OsBiSe(010) surface in #14, film thickness 12.8 Å by rev-vdW-DF2 → VBM depth below vacuum 4.69 eV
CoCrO4(110) surface in #63, film thickness 8.9 Å by r2SCAN+rVV10 → VBM depth below vacuum 5.68 eV
LaTaN2O(010) surface in #26, film thickness 11.3 Å by r2SCAN → VBM depth below vacuum 5.09 eV
SrCuS2(001) surface in #63, film thickness 9.0 Å by TM → VBM depth below vacuum 4.76 eV
AgBSe2, neutral antisite silver on the selenium sublattice (Ag_Se) (3-fold site) in a sheet, 32-atom supercell by HSE12 (remark: doubtful) → VBM depth below vacuum 4.86 eV
NbS2Br2, 2D slab by r2SCAN+D3(BJ)-ATM → VBM depth below vacuum 5.89 eV
SnI2 in C2/m, sheet, 1 layer by HSE03 → VBM depth below vacuum 6.21 eV [experiment: SnI2 (C2/m): ionisation energy = 5.64 eV (film, UPS)]
YBiV2O8(100) surface in #119, film thickness 7.2 Å by LDA → VBM depth below vacuum 7.56 eV
SrCa2O3(10-10) surface in #164, film thickness 12.0 Å by sX-LDA → VBM depth below vacuum 3.56 eV
CdIn4As4Se(11-20) surface in #160, film thickness 4.3 Å by HSE06 → VBM depth below vacuum 5.57 eV
BaS3 in Aea2, (100) surface, 10.3 Å film by PBEsol → VBM depth below vacuum 4.29 eV
ordered Hf0.25Zr0.5Ti0.25O2(010) surface in #44, film thickness 10.1 Å by PBEsol (remark: doubtful: a label or description may not fit the structure that was computed) → VBM depth below vacuum 7.20 eV
FrCuO in Cmcm, (100) surface, 15.2 Å film by HSE06 → VBM depth below vacuum 3.04 eV
NaGaSi(11-20) surface in #194, film thickness 8.2 Å by PBEsol → VBM depth below vacuum 4.09 eV
BeZn3S2Se2(11-20) surface in #160, film thickness 7.6 Å by HSE06 → VBM depth below vacuum 6.63 eV
KPbF2Br(110) surface in #63, film thickness 10.8 Å by N12-SX → VBM depth below vacuum 5.99 eV
ordered Mg0.5Cd0.5Te(110) surface in #26, film thickness 4.0 Å by BLYP+D3(BJ) → VBM depth below vacuum 5.24 eV
CdGaSbTe(11-20) surface in #160, film thickness 4.4 Å by r2SCAN+D3(BJ) → VBM depth below vacuum 5.38 eV
ordered InP0.75As0.25, (11-20)-oriented film, thickness ≈ 10 Å, indexed as {110} in the underlying cubic cell, N substituted for the outermost As by BEEF-vdW → VBM depth below vacuum 5.34 eV
Hf3N4(10-11) surface in #166, film thickness 14.6 Å by mTASK → VBM depth below vacuum 4.89 eV
Rb2K2CdP2(11-20) surface in #166, film thickness 5.8 Å by r2SCAN → VBM depth below vacuum 1.90 eV
SnAu2F8, sheet by HSE06 → VBM depth below vacuum 10.36 eV
AgCuHgSiS4 in I-4, (100) surface, 5.5 Å film by HSEsol → VBM depth below vacuum 6.55 eV
LuYO4 in Cm, (010) surface, 9.1 Å film by r2SCAN+D3(BJ)-ATM → VBM depth below vacuum 4.27 eV